{"formula": "RbReO4", "sg": "I41/a", "observed": "formation enthalpy = -1103 kJ/mol (evaluated thermochemical data)", "xc": "r2SCAN+rVV10", "formation energy from the elements [eV atom⁻¹]": -2.06}
{"formula": "Cu₂HgSiTe₃S", "sg": "No. 8", "xc": "r2SCAN", "formation energy from the elements [eV atom⁻¹]": -0.21}
{"formula": "Sr₂LaFe₃O₉", "sg": "No. 164", "xc": "r2SCAN", "calculated direct band gap [eV]": 0.31, "calculated band gap with SOC [eV]": 0.31}
{"formula": "sodium tetrachlorogallate", "sg": "No. 19", "xc": "r2SCAN+rVV10", "ρ_calc [g/cc]": 2.61, "decomposition energy ΔE_d (compound minus competing phases) [meV per atom]": -64, "cohesive energy per atom [eV atom⁻¹]": 3.26}